DFT results

Np3 O12 Pb1 Rb4 [Im-3m, No. 229] by r²SCAN+U → mean atomic volume 16.6 Å^3/atom
Cs3Tb2TmS6 [C2/m] by r²SCAN+rVV10 → mean atomic volume 28.4 Å^3/atom
L10 FeNi [P4/mmm] by DFT (r2SCAN) → mean atomic volume 11.2 Å^3/atom; vs experiment: volume = 11.49 Å³/atom (diffraction)
scandium sesquitelluride [C2/c, No. 15] by r²SCAN+rVV10 → mean atomic volume 29.7 Å^3/atom; vs experiment: Sc2Te3 (Fddd): volume = 29.41 Å³/atom (298 K, diffraction)
O3 Sr1 V1 [I4/mcm, No. 140] by r²SCAN+U → mean atomic volume 11.5 Å^3/atom; vs experiment: O3 Sr1 V1 (Pm-3m): volume = 11.35 Å³/atom (diffraction)
Ag1 S3 Sb2 Te1 [R-3m, No. 166] by r²SCAN+rVV10 → mean atomic volume 25.7 Å^3/atom
TiMnRuRh [F-43m] by DFT (r2SCAN) → mean atomic volume 14.2 Å^3/atom
C24H28Co2 [P-1, No. 2] by r²SCAN+rVV10 → mean atomic volume 8.6 Å^3/atom
Al4 Ca2 Ir3 Zn1 [P-4m2, No. 115] by DFT (r2SCAN) → mean atomic volume 18.2 Å^3/atom
Ga4 In3 Zn2 [P-1, No. 2] by DFT (r2SCAN) → mean atomic volume 21.4 Å^3/atom
Ac4 Bi2 N2 S1 [C2/m, No. 12] by r²SCAN+rVV10 → mean atomic volume 30.4 Å^3/atom
Ga1 Rh4 V3 [P21, No. 4] by DFT (r2SCAN) → mean atomic volume 13.6 Å^3/atom
ordered TlI0.2Cl0.8 [C2/m, No. 12] by r²SCAN+rVV10 → mean atomic volume 33.4 Å^3/atom
Hf4 Mg1 Te8 [R-3m, No. 166] by r²SCAN+rVV10 → mean atomic volume 29.5 Å^3/atom
H1 Na1 P1 [P1, No. 1] by DFT (r2SCAN) → mean atomic volume 19.4 Å^3/atom
Cr4 Fe1 [C2/m, No. 12] by DFT (r2SCAN) → mean atomic volume 12.4 Å^3/atom
Cu4 Mn1 S5 [I-4, No. 82] by DFT (r2SCAN) → mean atomic volume 17.7 Å^3/atom
Ge6 Ru7 U4 [Im-3m, No. 229] by DFT (r2SCAN) → mean atomic volume 17.1 Å^3/atom
V5MoSi2 [P-4m2] by DFT (r2SCAN) → mean atomic volume 13.1 Å^3/atom
K3Sc3UTe8 [R-3m] by r²SCAN+rVV10 → mean atomic volume 34.3 Å^3/atom
Ag3 Ca2 Sn5 [Cmc21, No. 36] by DFT (r2SCAN) → mean atomic volume 24.6 Å^3/atom
Ag5 Br8 Ga1 [I-4m2, No. 119] by r²SCAN+rVV10 → mean atomic volume 31.4 Å^3/atom
Ca2 Cu1 O6 Ru1 [C2, No. 5] by r²SCAN+U → mean atomic volume 11.2 Å^3/atom
Cl5 Li1 Sc1 Tl1 [C2/c, No. 15] by r²SCAN+rVV10 → mean atomic volume 26.1 Å^3/atom